| Formula | Symmetry | System | Method | Remark | Result | measured |
|---|---|---|---|---|---|---|
| Rb3ReO4 | Imm2 | - | GGA-PBEsol | - | formation energy per atom -1.62 eV/atom | - |
| SiP2O7 | P63/m | +2% biaxial strain in the (0001) plane, other dimensions held | MACE-MPA-0 (machine-learned potential) | - | strain energy E_s 5.025 meV atom⁻¹; mean in-plane stress (negative in compression) 3.352 GPa | - |
| PtSnSe3 | P-1 | ordered P-1 structure | MACE-MPA-0 (machine-learned potential) | doubtful: it includes the strain energy of another functional's geometry | formation energy per atom -0.31 eV/atom | - |
| disilicon tritelluride (Si2Te3) | P-31m | strained +1.5% in shear between [1-100] and [11-20] | r²SCAN+rVV10 | - | mean nearest-neighbor separation 2.533 Å; shortest Si nearest-neighbour distance 2.286 Å; maximum first-shell Si–neighbour separation r_max 2.860 Å | - |
| Cu3Au-type Ni3Sn | - | - | TM | - | calculated band gap 0.00 eV | Ni3Sn (P63/mmc): band gap = 0 eV (a metal, no gap) |
| RbSc2TlSe4 | P-6m2 | - | PET-OMAD-S (machine-learned potential) | without LO-TO splitting | highest phonon wavenumber at q = 0 (without LO–TO splitting) 284 1/cm | - |
| HfZrTiRuN4 | P2/m | (001) biaxial strain, ε_∥ = +4.5%, ε_⊥ = 0 | GGA-PBEsol | - | average DOS within approximately ±0.2 eV of the Fermi level 0.809 states/eV per atom; strain energy E_s 75.20 meV atom⁻¹; mean in-plane stress (negative in compression) 23.28 GPa | - |
| MgBeCd2Te4 | P3m1 | on the lattice of MgBeZn2Te4 | r²SCAN | doubtful | average electron effective mass 0.18 m0 | - |
| Y2TiNiSi2 | P-4m2 | - | WC | - | average DOS within approximately ±0.2 eV of the Fermi level 1.104 states/eV per atom; spin polarisation in the vicinity of the Fermi level -7.34 %; largest on-site spin moment 0.082 μ_B | - |
| NbAu | P4/mmm | (001)-plane biaxial strain: -1% | GGA-PBEsol | - | calculated band gap 0.00 eV | - |
| Sn4SiGe3 | R3m | - | r²SCAN | - | volume 28.5 A^3/atom | - |
| C6H8Al2O4 | P-1 | - | rVV10 | - | average electron effective mass 0.83 m0 | - |
| ZrAuIn | P-42m | - | EV93 | - | average DOS within approximately ±0.4 eV of the Fermi level 0.608 states/eV per atom | - |
| Ca3CePd4 | P4/mmm | - | PBEsol+SOC | - | average DOS within approximately ±0.2 eV of the Fermi level 1.123 states/eV per atom; largest on-site spin moment 0.461 μ_B; maximum absolute m_orb over all atomic sites 0.363 μ_B | - |
| Rb3K2AuSb2 | R-3m | - | r²SCAN+SOC | - | average electron effective mass 0.22 m0 | - |
| Lu2ZnSi2 | Immm | - | HSE12s+SOC | - | average DOS within approximately ±0.2 eV of the Fermi level 0.482 states/eV per atom | - |